First-principles data

Ga5Al3PSb7 (#25) | DFT-LDA | mean atomic volume: 27.2 Å³ per atom
Ti2CrRu (#225) | WC | average DOS within approximately ±0.2 eV of the Fermi level: 1.008 states/eV per atom | mean magnitude of the group velocity on the Fermi surface: 3.415 10⁵ m/s | spin polarization near the Fermi level: -71.27 % | highest spin magnetic moment among all atomic sites: 1.738 μ_B
Fe4Pd3Ni (#139) | LDA (VWN) | total magnetic moment per atom: 1.60 μB per atom
Al7P6Sb (#8), at a pressure of 2 GPa | HSE06 hybrid DFT | calculated lowest direct bandgap: 1.129 eV
3R-GaSe, at a pressure of 1.5 GPa | r2SCAN+D3(BJ) | calculated band gap: 1.28 eV [experiment: GaSe (R3m) at ambient pressure: band gap 2.1 eV (Photoluminescence)]
Au3BiTe4 (#139), in the In3BiTe4 lattice | TM (remark: doubtful) | average DOS within approximately ±0.2 eV of the Fermi level: 0.694 states/eV per atom
YScO3 (#31) | r2SCAN meta-GGA | mean atomic volume: 11.7 Å³ per atom
LiZn2ScO4 (#82) | DFT (PBEsol) | total energy with respect to the I-42m-ordered phase: -0.764 meV/atom
WNb2Pt (Amm2) | DFT (PBEsol) | average DOS within approximately ±0.2 eV of the Fermi level: 0.997 states/eV per atom
InGaPSb (#17), in the InAlPSb lattice | DFT (PBEsol) | K0: 56 GPa
AgAlS2 (R-3m) | HSE06 hybrid DFT | effective mass of electrons: 0.41 m₀
In5GaAs2Sb4 (#6) | PET-OMAD-S (machine-learned potential) | Hill-averaged shear modulus GH: 11.47 GPa | VRH Young's modulus: 32.20 GPa | Poisson's ratio (Hill): 0.403 | speed of sound (longitudinal, polycrystalline): 3.159 km s⁻¹ | transverse elastic wave velocity in the polycrystal: 1.273 km s⁻¹ | elastic Debye temperature θD: 146.7 K